DFT results

LiOH [P4/nmm]
functional: GW (G0W0 from PBE)
calculated band gap: 7.46 eV

CoAl [R-3m], spins alternating (10-11) planes
functional: DFT (PBEsol)
calculated band gap: 0.00 eV
measured: CoAl (Pm-3m): band gap 0 eV (metallic, no gap)

calcium hydride bromide (CaHBr) [P4/nmm, no. 129], -1% isotropic strain within the (001) plane
functional: GW (G0W0 from PBE)
calculated band gap: 6.29 eV

Ga2AlAs2Sb [Imm2, no. 44], +2.25% axial strain in the [100] direction
functional: PBE0@PBE
calculated band gap: 1.60 eV

CuPt-ordered GaP0.5As0.5, +3% axial strain in the [0001] direction
functional: GW (G0W0 from PBE)
calculated band gap: 1.24 eV
measured: unstrained GaP0.5As0.5 (alloy, F-43m): band gap 2.0 eV (300 K)

In2AlSb3 (indium aluminum antimonide) [Imm2, no. 44]
functional: revPBE
calculated band gap: 0.33 eV

TiTaNb5N7 (titanium tantalum niobium nitride) [I4mm, no. 107], pressurized to 8 GPa
functional: PW91
calculated band gap: 0.00 eV

In2GaAlN4 [P3m1]
functional: PBE+D3(BJ)
calculated band gap: 0.41 eV

fluorite cadmium fluoride [Fm-3m, no. 225], +2% isotropic strain within the (111) plane
functional: r2SCAN meta-GGA
calculated band gap: 3.40 eV
measured: unstrained CdF2 (cubic fluorite, Fm-3m): band gap 8.0 eV

cubic SrTiO3 [Pm-3m], at 4 GPa
functional: DFT (PBEsol)
calculated band gap: 1.85 eV
measured: SrTiO3 (Pm-3m) at ambient pressure: band gap 3.2 eV (298 K)

strontium sulfide (SrS) [Fm-3m, no. 225], same cell size and shape as SrSe
functional: GW (G0W0 from PBE)
calculated band gap: 4.21 eV
measured: unstrained SrS (Fm-3m): band gap 4.1 eV

TiVCo2 intermetallic [Pmm2, no. 25]
functional: r2SCAN meta-GGA
calculated band gap: 0.00 eV

tetragonal PTO [P4mm, no. 99], +1.6% axial strain in the [001] direction
functional: SCAN
remark: doubtful: it relaxed to a cell whose proportions differ from the given one's by over 8%
calculated band gap: 2.04 eV

germanium selenide (GeSe), 2D sheet
functional: DFT (PBEsol)
calculated band gap: 0.85 eV

ordered Sn0.25Si0.75C [Pmm2, no. 25]
functional: r2SCAN+D3(BJ)
calculated band gap: 1.20 eV

NbMo3S8 (niobium molybdenum sulfide) [Imm2, no. 44], +1.6% isotropic strain within the (010) plane
functional: r2SCAN+D3(BJ)
calculated band gap: 0.00 eV